Relaxed structures from a DFT study of Ru on Ge's site in GeTe (R3m)

They can include metastable forms and reference structures, such as a clean host or a free molecule. Learned potentials proposed many of the starting structures, and made any amorphous part.

A periodic cell (Ge24RuTe25), relaxed in DD-RSH-CAM with forces of up to 0.13 eV/Å left:
50
Lattice="0 0 -10.8076 10.4285 6.0209 -3.6025 0 -12.0418 -3.6025" pbc="T T T"
Ge 8.35 -4.858 -14.477
Ge 10.388 -1.18 -14.442
Te 0.024 -9.85 -13.165
Te 8.567 4.939 -13.12
Te 2.101 -6.053 -12.952
Te 6.281 -6.027 -12.94
Te 4.221 -2.413 -12.915
Te 8.359 -2.415 -12.928
Te 6.286 1.218 -12.949
Ge 4.153 -7.263 -10.856
Ge 2.074 -3.601 -10.857
Ge 10.398 -3.621 -10.852
Ge 4.136 -0.019 -10.87
Ge 8.31 0.002 -10.876
Ge 10.399 3.633 -10.874
Ge 6.209 -3.602 -10.834
Ge 6.266 3.613 -10.847
Te 1.909 -1.081 -9.566
Te 6.242 -1.181 -9.351
Te 2.108 -8.445 -9.316
Te 0.018 -4.821 -9.346
Te 4.19 -4.783 -9.313
Te 4.216 2.433 -9.326
Te 8.353 2.428 -9.335
Te 8.495 -4.897 -9.235
Ru 10.425 -6.022 -7.495
Ge 8.352 -2.434 -7.258
Ge 2.07 1.192 -7.276
Ge 6.219 1.203 -7.254
Ge 8.335 4.809 -7.273
Ge 2.078 -6.014 -7.24
Ge 6.26 -6.05 -7.249
Ge 4.174 -2.463 -7.239
Ge 10.419 1.157 -7.227
Te 0.024 -7.184 -5.713
Te 4.2 -7.215 -5.745
Te 2.091 -3.598 -5.725
Te 6.266 -3.6 -5.744
Te 0.023 0.007 -5.725
Te 4.171 0.021 -5.718
Te 8.387 -0.009 -5.711
Te 6.263 3.613 -5.722
Ge 2.054 -8.455 -3.667
Ge 4.157 -4.85 -3.671
Ge 2.067 -1.23 -3.65
Ge 4.142 2.386 -3.671
Ge 6.261 -1.219 -3.638
Ge 8.322 2.418 -3.649
Te 1.976 1.135 -2.08
Te 0.01 -2.239 -2.03

A periodic cell (Ge24RuTe25, charge -1, net moment 1 μB), relaxed in DD-RSH-CAM with forces of up to 0.11 eV/Å left:
50
Lattice="0 0 -10.8076 10.4285 6.0209 -3.6025 0 -12.0418 -3.6025" pbc="T T T"
Ge 8.346 -4.787 -14.496
Te 0.186 -9.617 -12.964
Te 6.347 -5.994 -13.044
Te 8.381 -2.438 -13.036
Te 6.298 1.234 -12.958
Te 2.112 -6.057 -12.898
Te 4.201 -2.428 -12.931
Te 8.361 4.676 -12.902
Ge 0.061 -7.303 -11.099
Ge 6.387 3.623 -11.036
Ge 10.413 3.562 -10.961
Ge 4.201 -7.278 -10.928
Ge 8.36 0.022 -10.886
Ge 2.138 -3.666 -10.843
Ge 6.404 -3.674 -10.796
Ge 4.169 -0.099 -10.827
Te 2.134 -8.437 -9.386
Te 0.069 -4.875 -9.365
Te 2.084 -1.211 -9.376
Te 4.272 -4.836 -9.338
Te 6.331 -1.225 -9.345
Te 4.203 2.382 -9.334
Te 8.379 2.408 -9.327
Te 8.432 -4.842 -9.188
Ge 4.011 -2.346 -7.49
Ge 2.165 1.181 -7.392
Ge 0.069 -9.681 -7.252
Ge 2.09 -6.054 -7.342
Ge 6.233 1.216 -7.319
Ge 8.453 4.779 -7.288
Ge 6.293 -6.14 -7.237
Ge 8.511 -2.413 -7.243
Ru 8.175 -4.678 -6.149
Te -0.001 -0.006 -5.886
Te 0.075 -7.239 -5.8
Te 2.101 -3.601 -5.824
Te 4.194 0.026 -5.751
Te 6.347 3.598 -5.799
Te 4.205 -7.219 -5.707
Te 8.358 0.004 -5.714
Te 5.989 -3.465 -5.61
Ge 2.185 -8.411 -3.768
Ge 4.263 -4.829 -3.757
Ge 2.159 -1.266 -3.703
Ge 6.271 -1.262 -3.673
Ge 4.148 2.346 -3.722
Ge 8.359 2.305 -3.71
Ge 0.026 -4.824 -3.629
Te 0.08 -2.444 -2.182
Te 2.143 1.174 -2.179

A periodic cell (Ge24RuTe25, charge -2), relaxed in DD-RSH-CAM with forces of up to 0.15 eV/Å left:
50
Lattice="0 0 -10.8076 10.4285 6.0209 -3.6025 0 -12.0418 -3.6025" pbc="T T T"
Ge 8.382 -4.781 -14.464
Te 0.173 -9.655 -12.992
Te 6.35 -5.989 -13.026
Te 8.395 -2.422 -12.994
Te 2.099 -6.062 -12.883
Te 4.183 -2.423 -12.915
Te 6.291 1.246 -12.947
Te 8.392 4.684 -12.872
Ge 0.087 -7.317 -11.131
Ge 6.419 3.644 -11.069
Ge 4.198 -7.272 -10.929
Ge 6.388 -3.662 -10.861
Ge 8.363 0.001 -10.907
Ge 10.405 3.564 -10.943
Ge 2.152 -3.652 -10.847
Ge 4.177 -0.1 -10.825
Te 2.141 -8.43 -9.394
Te 0.057 -4.883 -9.372
Te 2.083 -1.209 -9.375
Te 4.272 -4.83 -9.34
Te 8.428 -4.837 -9.272
Te 6.324 -1.237 -9.346
Te 4.199 2.389 -9.325
Te 8.377 2.392 -9.331
Ge 4.003 -2.364 -7.478
Ge 2.075 -6.06 -7.352
Ge 2.19 1.207 -7.413
Ge 0.068 -9.683 -7.287
Ge 6.246 1.226 -7.317
Ge 8.445 4.787 -7.338
Ge 6.332 -6.054 -7.207
Ge 8.482 -2.486 -7.239
Ru 8.133 -4.688 -6.055
Te 0.069 -7.258 -5.809
Te 2.096 -3.617 -5.797
Te 0.046 -0.022 -5.832
Te 6.344 3.61 -5.813
Te 4.204 -7.219 -5.692
Te 4.192 0.028 -5.746
Te 8.355 -0.015 -5.704
Te 5.968 -3.455 -5.573
Ge 2.217 -8.379 -3.785
Ge 4.268 -4.825 -3.759
Ge 2.136 -1.26 -3.727
Ge 6.273 -1.276 -3.655
Ge 4.142 2.344 -3.72
Ge 8.335 2.293 -3.726
Ge 0.017 -4.829 -3.632
Te 0.064 -2.448 -2.196
Te 2.136 1.176 -2.178

A periodic cell (Ge24RuTe25, charge -3, net moment 1 μB), relaxed in DD-RSH-CAM:
50
Lattice="0 0 -10.8076 10.4285 6.0209 -3.6025 0 -12.0418 -3.6025" pbc="T T T"
Te 10.38 -3.524 -16.453
Te 8.288 -7.202 -16.428
Ge 6.339 -8.338 -14.637
Ge 10.314 -1.295 -14.604
Ge 8.256 -4.884 -14.493
Te 4.428 -2.55 -12.984
Te 8.335 -2.372 -12.967
Te 6.214 -6.014 -12.928
Te 10.355 -5.972 -12.913
Te 2.119 -5.894 -12.892
Te 6.155 1.183 -12.873
Te 4.101 -9.555 -12.821
Te 10.308 1.226 -12.78
Ru 2.321 -1.365 -12.106
Ge 8.366 0.072 -11.001
Ge 2.018 -10.779 -10.923
Ge 4.076 -7.307 -10.919
Ge 8.27 -7.179 -10.911
Ge 10.318 -3.617 -10.881
Ge 2.027 -3.517 -10.921
Ge 10.262 3.579 -10.909
Ge 6.261 -3.67 -10.751
Ge 4.039 -0.063 -10.791
Te 2.046 -8.38 -9.295
Te 6.234 -8.386 -9.309
Te 4.147 -4.776 -9.285
Te 6.208 -1.202 -9.257
Te 10.354 -1.166 -9.308
Te 8.307 2.43 -9.284
Te 8.384 -4.792 -9.248
Te 2.01 -1.119 -9.2
Ge 4.07 -2.369 -7.457
Ge 4.032 -9.687 -7.294
Ge 1.952 -5.991 -7.278
Ge 6.146 -6.031 -7.264
Ge 8.231 -2.395 -7.293
Ge 6.139 1.229 -7.297
Ge 10.405 1.319 -7.255
Te 2.005 -10.732 -5.66
Te 4.144 -7.23 -5.745
Te 2.042 -3.592 -5.717
Te 6.227 -3.569 -5.718
Te 4.156 0.027 -5.7
Te 8.326 0.073 -5.725
Te 10.29 3.635 -5.624
Ge 4.092 -4.855 -3.804
Ge 6.228 -1.166 -3.789
Ge 2.109 -1.21 -3.728
Ge 1.964 -8.428 -3.576
Ge 8.227 2.394 -3.59

A periodic cell (Ge24RuTe25, charge -4), relaxed in DD-RSH-CAM with forces of up to 0.18 eV/Å left:
50
Lattice="0 0 -10.8076 10.4285 6.0209 -3.6025 0 -12.0418 -3.6025" pbc="T T T"
Ge 8.377 -4.758 -14.786
Ge 6.261 -1.297 -14.414
Te 0.165 -9.689 -12.895
Te 6.268 -6.032 -12.894
Te 8.377 -2.415 -12.89
Te 6.304 1.264 -12.915
Te 8.41 4.747 -12.88
Te 2.095 -6.071 -12.829
Te 4.19 -2.418 -12.845
Ge 0.071 -7.369 -11.087
Ge 4.306 -7.251 -11.066
Ge 8.417 -0.077 -11.008
Ge 6.41 3.665 -11.044
Ge 6.363 -3.673 -10.914
Ge 4.168 -0.111 -10.864
Ge 10.413 3.547 -10.916
Ge 2.137 -3.658 -10.833
Te 2.09 -1.199 -9.365
Te 2.116 -8.44 -9.29
Te 0.055 -4.854 -9.292
Te 8.405 -4.886 -9.323
Te 4.244 -4.829 -9.291
Te 6.332 -1.233 -9.315
Te 4.214 2.407 -9.29
Te 8.39 2.38 -9.319
Ge 4.04 -2.39 -7.487
Ge 8.426 -2.407 -7.459
Ge 0.117 -9.667 -7.353
Ge 2.094 -6.082 -7.373
Ge 8.407 4.73 -7.366
Ge 6.315 -6 -7.297
Ge 2.152 1.178 -7.31
Ge 6.261 1.213 -7.307
Ru 8.122 -4.574 -6.435
Te 0.093 -7.252 -5.762
Te 2.109 -3.614 -5.788
Te 6.336 3.594 -5.755
Te 0.103 -0.041 -5.7
Te 4.248 0.021 -5.688
Te 8.379 -0.044 -5.714
Te 4.179 -7.228 -5.631
Te 5.998 -3.451 -5.534
Ge 2.186 -8.394 -3.761
Ge 2.064 -1.21 -3.799
Ge 4.28 -4.85 -3.748
Ge 4.12 2.347 -3.72
Ge 8.318 2.345 -3.712
Ge 0.025 -4.818 -3.625
Te 0.071 -2.436 -2.178
Te 2.147 1.175 -2.127

A periodic cell (Ge24RuTe25, charge +2), relaxed in DD-RSH-CAM:
50
Lattice="0 0 -10.8076 10.4285 6.0209 -3.6025 0 -12.0418 -3.6025" pbc="T T T"
Ge 8.361 -4.838 -14.464
Ge 10.4 -1.181 -14.407
Te 0.01 -9.859 -13.209
Te 8.563 4.942 -13.124
Te 4.236 -2.413 -12.953
Te 6.313 1.251 -12.969
Te 2.124 -6.056 -12.927
Te 6.329 -6.026 -12.904
Te 8.369 -2.394 -12.905
Ge 2.015 -3.651 -10.869
Ge 6.159 -3.618 -10.904
Ge 10.375 -3.619 -10.865
Ge 4.109 -0.03 -10.872
Ge 6.257 3.61 -10.886
Ge 10.421 3.635 -10.862
Ge 4.134 -7.247 -10.849
Ge 8.286 0.004 -10.844
Te 1.898 -1.087 -9.605
Te 4.191 -4.8 -9.352
Te 4.206 2.426 -9.407
Te 2.099 -8.44 -9.32
Te 0.032 -4.811 -9.323
Te 6.248 -1.158 -9.323
Te 8.376 2.469 -9.3
Te 8.524 -4.855 -9.197
Ge 2.077 -6.022 -7.255
Ge 6.27 -6.043 -7.28
Ge 8.277 -2.455 -7.268
Ge 10.378 1.122 -7.297
Ge 2.027 1.168 -7.26
Ge 4.181 -2.45 -7.202
Ge 6.222 1.179 -7.247
Ge 8.312 4.798 -7.221
Te 4.243 -7.205 -5.765
Te 0.032 -7.171 -5.748
Te 2.114 -3.601 -5.701
Te 6.282 -3.593 -5.72
Te 0.03 0.013 -5.703
Te 4.171 0.011 -5.72
Te 8.37 0.004 -5.75
Te 6.288 3.628 -5.681
Ru 10.405 6.003 -3.91
Ge 2.03 -8.472 -3.667
Ge 2.054 -1.249 -3.663
Ge 6.254 -1.216 -3.652
Ge 8.332 2.425 -3.678
Ge 4.148 -4.872 -3.641
Ge 4.126 2.379 -3.645
Te 1.977 1.138 -2.076
Te 0.059 -2.238 -1.996

A periodic cell (Ge24RuTe25, charge +4), relaxed in DD-RSH-CAM with forces of up to 0.15 eV/Å left:
50
Lattice="0 0 -10.8076 10.4285 6.0209 -3.6025 0 -12.0418 -3.6025" pbc="T T T"
Te 10.381 -3.807 -16.804
Ge 6.214 -8.41 -14.464
Ge 8.387 -4.86 -14.439
Te 8.613 4.918 -13.15
Te 4.172 -9.581 -12.994
Te 8.387 -2.429 -12.97
Te 6.342 1.21 -12.97
Te 2.097 -6.088 -12.931
Te 6.309 -6.018 -12.92
Te 4.237 -2.47 -12.939
Ge 2.049 -3.609 -10.88
Ge 6.215 -3.554 -10.888
Ge 4.167 0.077 -10.86
Ge 2.024 -10.866 -10.839
Ge 0.009 -7.211 -10.831
Ge 4.197 -7.214 -10.826
Ge 8.351 -7.213 -10.791
Ge 8.319 0.084 -10.812
Te 1.931 -1.059 -9.66
Te 0.065 -4.811 -9.366
Te 4.215 -4.767 -9.393
Te 0.03 -12.014 -9.277
Te 2.117 -8.438 -9.342
Te 6.303 -8.4 -9.283
Te 6.267 -1.108 -9.347
Te 8.389 2.536 -9.338
Te 8.526 -4.838 -9.204
Ge 0.023 -9.644 -7.264
Ge 6.322 -6.043 -7.267
Ge 0.017 -2.353 -7.255
Ge 8.251 -2.433 -7.276
Ge 10.366 1.095 -7.269
Ge 2.12 -5.99 -7.209
Ge 4.196 -2.424 -7.201
Ge 6.246 1.194 -7.209
Te 4.263 -7.202 -5.771
Te 0.047 -7.147 -5.734
Te 2.122 -3.561 -5.708
Te 6.287 -3.588 -5.702
Te 4.151 0.05 -5.734
Te 8.352 -0.015 -5.726
Ru 0.005 -12.019 -3.895
Ge 1.988 -8.481 -3.655
Ge 4.187 2.399 -3.664
Ge 8.38 2.401 -3.655
Ge 4.119 -4.892 -3.637
Ge 2.085 -1.281 -3.591
Ge 6.244 -1.268 -3.643
Te 1.998 1.127 -2.073
Te 0.049 -2.23 -1.963

A periodic cell (Ge24RuTe25, charge +3, net moment 3 μB), relaxed in DD-RSH-CAM:
50
Lattice="0 0 -10.8076 10.4285 6.0209 -3.6025 0 -12.0418 -3.6025" pbc="T T T"
Ge 8.373 -4.852 -14.439
Ge 10.403 -1.182 -14.421
Te 0.024 -9.85 -13.219
Te 8.574 4.947 -13.131
Te 2.107 -6.077 -12.953
Te 6.31 1.22 -12.971
Te 6.316 -6.033 -12.934
Te 4.228 -2.443 -12.922
Te 8.38 -2.42 -12.921
Ge 2.02 -3.629 -10.888
Ge 6.138 -3.579 -10.903
Ge 4.147 0.019 -10.881
Ge 8.274 0.009 -10.857
Ge 4.146 -7.236 -10.829
Ge 10.387 -3.62 -10.831
Ge 6.229 3.592 -10.85
Ge 10.415 3.65 -10.837
Te 1.911 -1.079 -9.618
Te 4.203 2.424 -9.355
Te 2.108 -8.454 -9.314
Te 0.018 -4.812 -9.34
Te 4.177 -4.78 -9.347
Te 6.223 -1.16 -9.35
Te 8.364 2.461 -9.331
Te 8.497 -4.889 -9.195
Ge 6.264 -6.025 -7.285
Ge 8.299 -2.464 -7.286
Ge 10.402 1.084 -7.297
Ge 2.056 -6.008 -7.233
Ge 4.184 -2.449 -7.215
Ge 2.044 1.178 -7.231
Ge 6.238 1.185 -7.225
Ge 8.307 4.794 -7.247
Te 4.213 -7.192 -5.766
Te 0 -7.16 -5.717
Te 2.097 -3.578 -5.718
Te 6.275 -3.604 -5.735
Te 0.031 0.013 -5.68
Te 4.163 0.026 -5.713
Te 8.382 -0.018 -5.743
Te 6.268 3.618 -5.709
Ru 10.425 6.019 -3.925
Ge 2.092 -8.466 -3.675
Ge 4.146 -4.885 -3.653
Ge 4.166 2.401 -3.69
Ge 8.344 2.41 -3.684
Ge 2.059 -1.239 -3.628
Ge 6.256 -1.241 -3.632
Te 1.995 1.148 -2.075
Te 0.017 -2.24 -1.99

A periodic cell (Ge24RuTe25, charge +3, net moment 1 μB), relaxed in DD-RSH-CAM:
50
Lattice="0 0 -10.8076 10.4285 6.0209 -3.6025 0 -12.0418 -3.6025" pbc="T T T"
Ge 8.368 -4.84 -14.456
Ge 10.406 -1.167 -14.429
Te 0.003 -9.855 -13.191
Te 8.568 4.943 -13.145
Te 6.316 1.247 -12.982
Te 2.115 -6.075 -12.93
Te 6.327 -6.03 -12.914
Te 4.239 -2.432 -12.946
Te 8.377 -2.397 -12.925
Ge 2.034 -3.634 -10.879
Ge 6.126 -3.592 -10.898
Ge 4.102 -0.014 -10.856
Ge 10.424 3.642 -10.854
Ge 4.138 -7.247 -10.848
Ge 10.374 -3.626 -10.838
Ge 8.258 -0.005 -10.846
Ge 6.231 3.595 -10.849
Te 1.896 -1.097 -9.592
Te 4.186 -4.793 -9.351
Te 4.199 2.421 -9.37
Te 2.097 -8.437 -9.335
Te 0.044 -4.801 -9.335
Te 6.227 -1.156 -9.328
Te 8.373 2.47 -9.313
Te 8.501 -4.862 -9.19
Ge 6.271 -6.012 -7.276
Ge 8.303 -2.447 -7.274
Ge 10.382 1.079 -7.292
Ge 2.049 1.179 -7.255
Ge 2.067 -6.011 -7.237
Ge 4.196 -2.45 -7.224
Ge 6.223 1.181 -7.247
Ge 8.312 4.796 -7.224
Te 4.241 -7.198 -5.778
Te 0.016 -7.158 -5.741
Te 2.115 -3.593 -5.721
Te 6.295 -3.586 -5.732
Te 0.034 0.016 -5.692
Te 4.175 0.009 -5.732
Te 8.372 -0.003 -5.747
Te 6.285 3.626 -5.71
Ru 10.419 6.014 -3.911
Ge 2.041 -8.486 -3.65
Ge 4.142 2.389 -3.684
Ge 8.358 2.41 -3.674
Ge 4.128 -4.891 -3.64
Ge 2.048 -1.248 -3.635
Ge 6.258 -1.229 -3.634
Te 1.99 1.146 -2.091
Te 0.043 -2.253 -1.986

A periodic cell (Ge24RuTe25, charge -2, net moment 2 μB), relaxed in DD-RSH-CAM with forces of up to 0.13 eV/Å left:
50
Lattice="0 0 -10.8076 10.4285 6.0209 -3.6025 0 -12.0418 -3.6025" pbc="T T T"
Ge 8.33 -4.809 -14.542
Te 6.303 -6.011 -12.993
Te 8.385 -2.421 -12.974
Te 0.189 -9.621 -12.941
Te 2.116 -6.047 -12.869
Te 4.195 -2.418 -12.918
Te 6.301 1.25 -12.946
Te 8.397 4.685 -12.905
Ge 0.046 -7.316 -11.07
Ge 6.389 3.64 -11.028
Ge 4.212 -7.293 -10.941
Ge 6.37 -3.662 -10.856
Ge 8.374 -0.03 -10.925
Ge 10.414 3.558 -10.939
Ge 2.132 -3.663 -10.839
Ge 4.165 -0.098 -10.836
Te 2.135 -8.433 -9.365
Te 2.093 -1.2 -9.37
Te 0.075 -4.857 -9.34
Te 4.269 -4.829 -9.325
Te 8.413 -4.842 -9.29
Te 6.339 -1.221 -9.337
Te 4.224 2.395 -9.323
Te 8.384 2.397 -9.33
Ge 4.03 -2.364 -7.483
Ge 2.101 -6.062 -7.353
Ge 2.162 1.167 -7.355
Ge 0.076 -9.688 -7.284
Ge 6.297 -6.133 -7.275
Ge 8.487 -2.425 -7.329
Ge 6.243 1.206 -7.315
Ge 8.434 4.755 -7.331
Ru 8.137 -4.647 -6.254
Te 0.098 -7.241 -5.795
Te 2.112 -3.602 -5.824
Te 0.051 -0.017 -5.807
Te 6.351 3.595 -5.775
Te 4.217 -7.209 -5.711
Te 4.223 0.025 -5.731
Te 8.372 -0.017 -5.728
Te 5.993 -3.443 -5.589
Ge 2.153 -8.424 -3.725
Ge 4.256 -4.846 -3.742
Ge 2.118 -1.238 -3.739
Ge 8.348 2.316 -3.704
Ge 4.142 2.355 -3.727
Ge 0.027 -4.821 -3.622
Ge 6.27 -1.262 -3.64
Te 0.076 -2.428 -2.184
Te 2.147 1.183 -2.166

A periodic cell (Ge24RuTe25, charge -1, net moment 3 μB), relaxed in DD-RSH-CAM with forces of up to 0.14 eV/Å left:
50
Lattice="0 0 -10.8076 10.4285 6.0209 -3.6025 0 -12.0418 -3.6025" pbc="T T T"
Ge 8.353 -4.839 -14.501
Te 6.323 -6.024 -12.994
Te 4.23 -2.419 -12.953
Te 8.411 -2.433 -13.007
Te 0.236 -9.571 -12.894
Te 2.173 -6.018 -12.929
Te 6.301 1.193 -12.943
Te 8.423 4.664 -12.869
Ge 0.027 -7.308 -11.014
Ge 6.391 3.622 -11.015
Ge 10.414 3.556 -10.953
Ge 4.185 -7.302 -10.921
Ge 6.351 -3.683 -10.853
Ge 8.341 -0.01 -10.901
Ge 2.06 -3.617 -10.844
Ge 4.142 -0.057 -10.838
Te 2.154 -8.443 -9.361
Te 2.1 -1.189 -9.358
Te 8.398 2.379 -9.356
Te 8.449 -4.874 -9.332
Te 0.069 -4.819 -9.313
Te 4.24 -4.829 -9.324
Te 6.331 -1.227 -9.321
Te 4.242 2.384 -9.316
Ge 4.01 -2.35 -7.503
Ge 0.041 -9.702 -7.298
Ge 6.149 -6.072 -7.345
Ge 2.095 -6.042 -7.301
Ge 8.404 -2.296 -7.33
Ge 2.14 1.184 -7.347
Ge 6.226 1.205 -7.306
Ge 8.399 4.779 -7.321
Ru 8.356 -4.766 -6.326
Te 2.133 -3.624 -5.796
Te 0.043 -0.008 -5.803
Te 0.041 -7.286 -5.733
Te 4.236 -7.234 -5.737
Te 6.075 -3.495 -5.703
Te 4.237 0.011 -5.749
Te 8.41 0.011 -5.748
Te 6.342 3.623 -5.737
Ge 4.238 -4.821 -3.754
Ge 2.142 -8.416 -3.692
Ge 0.061 -4.801 -3.671
Ge 6.271 -1.289 -3.709
Ge 2.123 -1.248 -3.691
Ge 4.127 2.322 -3.715
Ge 8.314 2.35 -3.666
Te 0.083 -2.44 -2.164
Te 2.13 1.161 -2.136

A periodic cell (Ge24RuTe25, charge -3, atomic moments summing to 0.8 μB), relaxed in r2SCAN+rVV10:
50
Lattice="0 0 -10.8076 10.4285 6.0209 -3.6025 0 -12.0418 -3.6025" pbc="T T T"
Te 8.293 -7.197 -16.469
Te 10.381 -3.553 -16.491
Ge 6.352 -8.325 -14.635
Ge 10.321 -1.312 -14.616
Ge 8.276 -4.88 -14.49
Ge 8.198 2.392 -14.338
Te 6.218 -6.014 -12.953
Te 4.442 -2.552 -13.014
Te 8.341 -2.381 -13.002
Te 10.352 -5.973 -12.939
Te 2.116 -5.886 -12.91
Te 6.13 1.171 -12.878
Te 4.09 -9.549 -12.84
Te 10.283 1.219 -12.793
Ru 2.358 -1.37 -12.06
Ge 8.393 0.086 -10.992
Ge 2.023 -10.785 -10.895
Ge 4.079 -7.308 -10.911
Ge 8.271 -7.16 -10.885
Ge 10.321 -3.616 -10.876
Ge 2.032 -3.5 -10.885
Ge 10.283 3.568 -10.889
Ge 6.26 -3.663 -10.742
Ge 4.042 -0.078 -10.732
Te 2.041 -8.382 -9.33
Te 6.228 -8.389 -9.333
Te 4.145 -4.765 -9.308
Te 8.402 -4.804 -9.251
Te 6.197 -1.224 -9.268
Te 10.355 -1.175 -9.334
Te 8.298 2.423 -9.315
Te 1.967 -1.103 -9.195
Ge 4.067 -2.365 -7.465
Ge 4.033 -9.691 -7.27
Ge 1.953 -5.984 -7.273
Ge 6.136 1.223 -7.282
Ge 6.152 -6.035 -7.24
Ge 8.244 -2.378 -7.239
Ge 10.412 1.319 -7.247
Te 4.126 -7.226 -5.763
Te 1.981 -10.734 -5.672
Te 2.031 -3.608 -5.748
Te 6.218 -3.569 -5.731
Te 4.149 0.029 -5.72
Te 8.316 0.083 -5.743
Te 10.296 3.658 -5.639
Ge 4.111 -4.869 -3.783
Ge 6.245 -1.161 -3.776
Ge 2.087 -1.206 -3.68
Ge 1.976 -8.411 -3.555
